A nanosheet of monoclinic ordered MoS1.5Se0.5 (#8) (2 monolayers) was studied in LDA, where its theoretical Eg equals 0.98 eV. As measured, MoS1.5Se0.5 (alloy, P63/mmc) has an optical gap of 1.79 eV (1 layer, photoluminescence).
Within PBEsol, Hf substituting for Nb (Hf_Nb) in rhombohedral NaNbO3 (#161) (1 out of 6) (remark: doubtful: it includes the strain energy of another functional's geometry) is found to have a ΔE_sub of -0.32 eV.
Within PBEsol0, a neutral Si interstitial (Si_i) in monoclinic ordered Sn0.5Ge1.5SiN4 (#6) (28 atoms per supercell) is found to have a theoretical maximum bandgap in the neighbourhood of the Fermi energy of 1.597 eV and a theoretical E_LUMO − E_HOMO of 1.597 eV.
Within LDA, the (110) surface of PdNiSi2 (Pmm2) (9.1 Å film) is found to have a work function of 4.99 eV.
N substituting for O (N_O) in rhombohedral BaTiO3 (1 out of 21) was studied in r²SCAN, where its theoretical maximum bandgap in the neighbourhood of the Fermi energy equals 1.225 eV and its theoretical E_LUMO − E_HOMO equals 1.225 eV. In the lab, undoped BaTiO3 (perovskite, P4mm) shows a band gap of 3.3 eV (approximate).
Within r²SCAN, a neutral vacancy on the Mo sublattice (V_Mo) (site 1 of 2) in orthorhombic ordered W0.5Mo0.5N (#25) (32-atom host supercell, chemical potentials taken from the elemental phases) (remark: doubtful: it includes the strain energy of another functional's geometry) is found to have a formation enthalpy of -1.20 eV.
the hexagonal ZrMoN2(11-20) surface (#187) (film thickness 8.8 Å) was studied in PBEsol, where its surface energy γ equals 2.29 J/m^2.
Within RPBE, In substituting for Si (In_Si) (site 1 of 2) in orthorhombic TiNiSi2 (#25) (1 out of 16) (remark: doubtful: it includes the strain energy of another functional's geometry) is found to have a ΔE_sub of 1.10 eV.